First-principles data

When NbV₂S₃ (R32, no. 155) is calculated with PET-OMAD-S (machine-learned potential), the isotropic aggregate VS is 4.112 km/s and the Debye temperature ΘD from the average sound velocity is 569.2 K.
We ran rVV10 on ZrTe2 (R-3m) (+2.4% uniaxial strain along [11-20]) and found that its atomic volume is 33 Å³ per atom.
We ran r2SCAN+SOC on LaPt₄Ag (P-6m2, no. 187) and found that its atomic volume is 19 Å³ per atom.
We ran LDA on chalcopyrite CuInS₂ (ε_biax = +3% in the (001) plane) (remark: without LO-TO splitting) and found that its ω_max(Γ) is 318 cm-1. As measured, unstrained CuInS2 (I-42d) has a highest zone-centre phonon of 328 cm⁻¹ (infrared spectroscopy).
When SrMg₃SnN₄ (Cm, no. 8) (ε_biax = +2.25% in the (001) plane) is calculated with HSE06, the calculated min. direct gap is 2.122 eV, the strain-induced change in total energy is 6.573 meV/atom and the mean in-plane stress (negative in compression) is 3.148 GPa.
We ran PET-OMat-S (machine-learned potential) on hexagonal close-packed Ni (remark: without LO-TO splitting) and found that its ω_max(Γ) is 292 cm-1.
When Cs3AuBr2 (I4/mmm) (on the lattice of Cs3AuI2) is calculated with HSE06, the calculated min. direct gap is 3.397 eV.
When NiGa₂S₄ (C2/m, no. 12) (-4.5% [010] uniaxial strain, lateral dimensions fixed) is calculated with rVV10, the net magnetic moment μ is 0.0 μ_B/atom.
When Li2PbS3 (Imm2) is calculated with PBEsol, the Debye temperature ΘD from the average sound velocity is 197.6 K.
When Li₂GeF₆ (P-31m, no. 162) is calculated with SevenNet-l3i5 (machine-learned potential), the atomic volume is 10 Å³ per atom. In experiments on Li2GeF6 (P321), the volume is 10.48 Å³/atom (diffraction).
When Ba₂BeN₂ (I4/mmm, no. 139) is calculated with r2SCAN, the atomic volume is 20 Å³ per atom.
When KRh₂P₂ (I4/mmm, no. 139) is calculated with HISS, the atomic volume is 20 Å³ per atom. When KRh2P2 (I4/mmm) is measured, the volume is 19.59 Å³/atom (diffraction).
We ran LDA on HgInI (F-43m, no. 216) and found that its atomic volume is 35 Å³ per atom.
When InAl₅N₄As₂ (R3, no. 146) (ε_biax = +0.8% in the (0001) plane) is calculated with PET-OMAD-S (machine-learned potential), the atomic volume is 16 Å³ per atom.
We ran rVV10 on MoHf₂S₆ (R-3, no. 148) and found that its lowest ω_opt(Γ) (< 0 if imaginary) is 60.23 cm-1.
We ran PET-OMat-S (machine-learned potential) on HfZrTi₂P₂ (I4mm, no. 107) and found that its isotropic shear modulus μ (Hill approximation) is 94.78 GPa, its E_VRH is 235.4 GPa, its elastic stiffness coefficient c11 is 238.0 GPa, its elastic stiffness coefficient c12 is 133.6 GPa, its elastic stiffness coefficient c13 is 81.47 GPa and its elastic stiffness coefficient c33 is 297.4 GPa.